DFT results

| Formula | Space group | Case | Method | Result | observed |
|---|---|---|---|---|---|
| zircon-type AsO4Y | I41/amd, #141 | - | r2SCAN meta-GGA | bulk modulus K 140 GPa | bulk modulus = 142 GPa (zircon, powder, 300 K, high-pressure XRD) |
| La2BeNiO5 | Imma | - | r²SCAN+U | magnetization M 0.0 μB per atom | - |
| Heusler FeRu2Sn | - | - | r2SCAN meta-GGA | mean atomic volume 15 Å³/atom | volume = 14.91 Å³/atom (diffraction) |
| elpasolite CuF6NaRb2 | - | - | a test of r²SCAN's magnetic order (no splitting calculated) | mean altermagnetic spin-splitting energy calculated with the HSE06 hybrid functional 0.000 eV | - |
| AsGaO6Sr2 | R-3, #148 | - | r2SCAN meta-GGA | magnetization M 0.0 μB per atom | - |
| CuV2O6 | Cmmm | - | r2SCAN meta-GGA | calculated minimum vertical gap between the valence and conduction bands 1.95 eV | - |
| Cl2CrI2V | C2/c, #15 | - | r²SCAN+U+rVV10 | magnetization M 0.0 μB per atom | - |
| F6Hg2OTh | Fd-3m, #227 | - | r2SCAN meta-GGA | calculated band gap 1.8 eV | - |
| Be3Re | P63/mmc, #194 | - | GGA-PBE | mean atomic volume 10 Å³/atom | - |
| F2HPS | P21/c, #14 | - | r²SCAN+D4 | magnetization M 0.0 μB per atom | - |
| MgGeO3 perovskite | Pnma | no spin | r²SCAN+U | theoretical density 4.99 g/cm³ | MgGeO3 (ilmenite, R-3): density = 4.97 g/cm³ |
| TiW2Cu | P4/nmm | - | GGA-PBE | theoretical density 13.12 g/cm³; atomisation energy per atom 6.51 eV per atom; electronic DOS g(E_F) 0.40 per eV per atom | - |
| F6GdNaRb2 | I4/m, #87 | - | r²SCAN+rVV10 | mean atomic volume 17 Å³/atom | - |
| PrB2O4Cl | P-1 | - | r²SCAN+rVV10 | shear elastic modulus 41 GPa; modulus of elasticity in tension 107 GPa | - |
| LiPtGe4 | I4/mcm | no spin | r2SCAN meta-GGA | bulk modulus K 81 GPa | - |
| LiAgS | F-43m | - | r²SCAN+rVV10 | bulk modulus K 59 GPa | - |
| Cs3F5LiNa | I4mm, #107 | - | r²SCAN0 | E_f -2.9 eV per atom | - |
| RuOBr2 | Immm | - | r2SCAN meta-GGA | E_f -0.7 eV per atom | - |
| Bi2MnO6Sr2 | Imm2, #44 | - | r2SCAN meta-GGA | mean atomic volume 16 Å³/atom | - |
| Cu5K4O10 | Fmmm, #69 | - | r2SCAN meta-GGA | mean atomic volume 16 Å³/atom | - |
| BeF3Na | Pnma, #62 | - | HSE06 hybrid DFT | calculated minimum vertical gap between the valence and conduction bands 8.83 eV | - |
| Ga2Ir4Na | P42/mnm, #136 | - | r2SCAN meta-GGA | magnetization M 0.2 μB per atom | - |
| Cl6Cs2FeNa | R3m, #160 | - | r²SCAN+U+rVV10 | mean atomic volume 28 Å³/atom | Cl6Cs2FeNa (Fm-3m): volume = 27.64 Å³/atom (300 K, diffraction) |
| BNaO2 | P21/c, #14 | - | r2SCAN meta-GGA | E_f -2.4 eV per atom | BNaO2 (R-3c): formation enthalpy = -977 kJ/mol (298 K) |